monoclinic BaSnS$_{2}$ (P2$_{1}$/c, #14)
functional: MS2
lattice constant a: 6.112 Å
lattice constant b: 12.331 Å
lattice constant c: 6.288 Å
cell angle β: 95.39 degrees
experiment: a = 6.092, b = 12.162, c = 6.246 Å (monoclinic, P21/c setting, powder XRD, on the paper's own axes)

orthorhombic neodymium gallate (Pnma, #62)
functional: PBE+D3
lattice constant a: 5.570 Å
lattice constant b: 7.754 Å
lattice constant c: 5.442 Å
experiment: a = 5.495, b = 7.687, c = 5.418 Å (diffraction, on the paper's own axes)